According to r2SCAN meta-GGA, Zr3CN2 [P63/mmc] has a cell volume per atom of 12.4 Å3/atom.
At the vdW-DF2 level, LaLuAl2O6 [P4/mmm] shows a cell volume per atom of 11.0 Å3/atom.
At the DFT-LDA level, InGaSe2 [P42/m] shows a cell volume per atom of 32.7 Å3/atom.
At the HSE12s level, BaRu2BiP [I4mm] shows a cell volume per atom of 22.8 Å3/atom.
At the MACE-MPA-0 (machine-learned potential) level, PbHgSe2 [C2/m] shows a cell volume per atom of 27.1 Å3/atom.
According to DFT (PBEsol), Lu4AsTe3 [Cmmm] (at 1.5 gigapascals) has a cell volume per atom of 25.0 Å3/atom.
According to rev-vdW-DF2, rhombohedral S [R-3] (-2.25% biaxial strain in the (11-20) plane) has a cell volume per atom of 21.9 Å3/atom. As measured, unstrained S (R-3) has a volume of 23.56 Å³/atom (183 K, diffraction).
According to MS-PBEl, In6N3P2As [Pmm2] has a cell volume per atom of 17.2 Å3/atom.
According to r2SCAN meta-GGA, CrInAl2 [I4/mmm] has a cell volume per atom of 16.9 Å3/atom.
At the DFT (PBEsol) level, Ca6W2N6O [R-3] (at 3 gigapascals) shows a cell volume per atom of 15.4 Å3/atom.
At the HSE06 hybrid DFT level, RbNaZnSe2 [C2/c] shows a cell volume per atom of 29.3 Å3/atom.
According to DFT (PBEsol), Li4HF3 [Pm-3m] (+1.5% uniaxial strain along [111]) has a cell volume per atom of 8.1 Å3/atom.
At the rigid-ion Morse (force field) level, Ba3Zr2O7 [I4/mmm] shows a cell volume per atom of 16.1 Å3/atom.
At the PET-OMAD-S (machine-learned potential) level, Ta2W3Pb [Cmmm] shows a cell volume per atom of 17.3 Å3/atom.
According to PET-MAD-S 1.6 (machine-learned potential), LiAgBa2Te2F2 [P-4m2] has a cell volume per atom of 24.9 Å3/atom.
At the DFT (PBEsol) level, Sr3Zn6Ga3PbGe2 [Fmm2] shows a cell volume per atom of 20.6 Å3/atom.